Computed values

DFT-PBEsol gives intermetallic LaAg4Cd7 (space group No. 88) a ΔHf of -0.2 eV/atom. DFT-r2SCAN gives Sc4MgB4ON2 (space group R3m) a ΔHf of -1.6 eV/atom. DFT-r2SCAN gives Y2CF2 (space group No. 166) a ΔHf of -2.7 eV/atom. r2SCAN+U gives the strontium copper oxide SrCu6O4 (space group No. 60) a ΔHf of -1.0 eV/atom. r2SCAN+rVV10 gives Ba3NTe (space group P63/mmc) a ΔHf of -1.2 eV/atom. As measured, FeB (Pnma) has a formation enthalpy of -70 kJ/mol (approximate value). DFT-r2SCAN predicts that the iron boride FeB (space group No. 187) has a ΔHf of 0.1 eV/atom. In experiments on MoSi2 (I4/mmm), the formation enthalpy is -132 kJ/mol (298 K, Knudsen effusion). r2SCANh gives MoSi2 (space group P6222) a ΔHf of -0.5 eV/atom. DFT-r2SCAN predicts that the calcium cadmium oxide CaCdO2 (space group No. 166) has a ΔHf of -2.3 eV/atom.